{"formula": "CoNiO2Te2", "sg": "P4mm, tetragonal", "case": "-1.2% biaxial strain in the (001) plane", "xc": "DFT-PBEsol", "magnetic moment [μB/atom]": 0.12}
{"formula": "AgInSe3Zn", "sg": "Cm, monoclinic", "xc": "DFT-r2SCAN", "mean distance from the Zn site to its 4 nearest neighbours [Å]": 2.467}
{"formula": "Ti2CuAl3", "sg": "P2/m", "xc": "DFT-PBEsol", "density of states within about 0.4 eV of the Fermi level [states/eV per atom]": 0.529, "highest zone-centre vibration of the computed cell [cm⁻¹]": 392.8}
{"formula": "CTiV", "sg": "P-3m1, trigonal", "case": "4 + 4 superlattice", "xc": "DFT-HSE06", "remark": "doubtful: it includes the strain energy of another functional's geometry", "formation energy [eV/atom]": -0.66}
{"formula": "Cu2GaBS4", "sg": "I-4", "xc": "DFT-PBEsol", "static dielectric constant": 10.5}
{"formula": "AlGeNi5", "sg": "P4/mmm, tetragonal", "xc": "DFT-PBEsol", "density of states within about 0.2 eV of the Fermi level [states/eV per atom]": 0.951, "shear modulus (Hill average) [GPa]": 57.48, "Young's modulus (Hill average) [GPa]": 154.7, "elastic constant C11 [GPa]": 226.9, "elastic constant C12 [GPa]": 131.3, "elastic constant C13 [GPa]": 155.5}
{"formula": "CuPd2Zr", "sg": "I4/mmm, tetragonal", "xc": "DFT (LDA)", "density of states within about 0.2 eV of the Fermi level [states/eV per atom]": 0.373, "mean Fermi velocity [10⁵ m/s]": 5.356}
{"formula": "Sn2Si3", "sg": "Cm", "xc": "vdW-DF-cx", "remark": "doubtful", "density of states within about 0.2 eV of the Fermi level [states/eV per atom]": 0.053}
{"formula": "I3Mg3P", "sg": "Pm, monoclinic", "xc": "WC", "formation energy [eV/atom]": -0.97}
{"formula": "ordered Ge0.5Si0.5NbSb", "sg": "P-4m2, tetragonal", "xc": "PBEsol+DMFT", "largest lasting moment of a d shell in the paramagnet [μB]": 0.047, "largest instantaneous moment of a d shell [μB]": 1.719, "mass enhancement of the quasiparticles": 1.074}
{"formula": "BeMgP4Si2", "sg": "I-4, tetragonal", "xc": "DD-PBE0", "theoretical smallest direct gap [eV]": 1.933}
{"formula": "NbAs2", "sg": "C2/m", "case": "+3% biaxial strain in the (100) plane", "xc": "DFT-r2SCAN", "remark": "without LO-TO splitting", "highest zone-center phonon [cm-1]": 275, "measured": "unstrained NbAs2 (monoclinic, C2/m): highest zone-centre phonon 300 cm⁻¹ (single crystal, 10 K, polarized Raman scattering)"}
{"formula": "Br3Cd", "sg": "C2, monoclinic", "xc": "GAM", "volume [Å³/atom]": 38.3}
{"formula": "GeMgN2", "sg": "R3m, rhombohedral", "xc": "DFT (LDA)", "remark": "doubtful: the gap is so narrow that the bands may be inverted", "electron effective mass [m_e]": 0.11}
{"formula": "YLiGa", "sg": "P63/mmc", "case": "at 4 GPa", "xc": "MS1", "theoretical band gap [eV]": 0.00}
{"formula": "beta-NaFeO2-type MgN2Si", "case": "+2.4% uniaxial strain along [100]", "xc": "DFT-HSE06", "theoretical smallest direct gap [eV]": 5.852, "measured": "MgN2Si (Pna21): smallest direct gap 6.35 eV (film, optical transmittance)"}
{"formula": "Cs4PbSb4Sn", "sg": "I222, orthorhombic", "xc": "DFT-HSE06", "mean distance from Pb to its 4 nearest neighbours [Å]": 2.920}
{"formula": "AuAgCu", "sg": "I4mm", "xc": "SOGGA11", "formation energy [eV/atom]": -0.02}
{"formula": "Co2FePb", "sg": "Fm-3m, cubic", "xc": "PBEsol+DMFT", "largest lasting moment of a d shell in the paramagnet [μB]": 2.681, "largest instantaneous moment of a d shell [μB]": 2.833}
{"formula": "famatinite Cu3S4Sb", "sg": "I-42m, tetragonal", "case": "+1% uniaxial strain along [100]", "xc": "SevenNet-l3i5 (machine-learned potential)", "energy relative to the unstrained cell [meV/atom]": 0.183, "uniaxial stress, positive in tension [GPa]": 0.306}
{"formula": "HfSTe", "sg": "R-3m", "xc": "r2SCAN+D3(BJ)", "lowest optical phonon at the zone centre (negative if imaginary) [cm⁻¹]": 17.66}
{"formula": "BiCdK3MgO6", "sg": "C2, monoclinic", "case": "on the lattice of K3MgCoBiO6", "xc": "DFT (LDA)", "theoretical band gap [eV]": 1.56}
{"formula": "Y3ZnGa3Ge2", "sg": "P-62m", "xc": "AM05", "volume [Å³/atom]": 19.4}
{"formula": "KAlS2", "sg": "P-4m2", "xc": "r2SCANh", "theoretical band gap [eV]": 3.00}
{"formula": "SrErIr4", "sg": "F-43m", "xc": "HISS", "remark": "doubtful: the run may have ended in a false, metastable or unconverged electronic or spin state", "magnetic moment [μB/atom]": 0.60}
{"formula": "CTi2Zr", "sg": "Cmmm, orthorhombic", "xc": "DFT-r2SCAN", "volume [Å³/atom]": 15.9}
{"formula": "ordered W0.5Mo0.5Al", "sg": "Cmmm, orthorhombic", "xc": "HSE12", "theoretical band gap [eV]": 0.00}
{"formula": "ordered Nb4Mo0.5W0.5", "sg": "P-1, triclinic", "xc": "DFT-r2SCAN", "longitudinal speed of sound in a polycrystal [km/s]": 4.984, "transverse speed of sound in a polycrystal [km/s]": 1.934, "elastic Debye temperature [K]": 251.5}
{"formula": "InO4Zn3", "sg": "I-42m, tetragonal", "xc": "HISS", "density of states within about 0.2 eV of the Fermi level [states/eV per atom]": 0.116}
{"formula": "Ti3S3Se2Te", "sg": "R3", "case": "on the lattice of Hf3S3Se2Te", "xc": "r2SCAN+D3(BJ)", "mean distance to the nearest neighbour [Å]": 2.526, "mean distance from the Ti site to its 6 nearest neighbours [Å]": 2.574}
{"formula": "delta-AuSn", "xc": "rev-vdW-DF2", "volume [Å³/atom]": 24.1, "measured": "volume 22.35 Å³/atom (diffraction)"}
{"formula": "Cl2SSr2", "sg": "P-3m1, trigonal", "xc": "HSE06+D3(BJ)", "theoretical smallest direct gap [eV]": 5.118}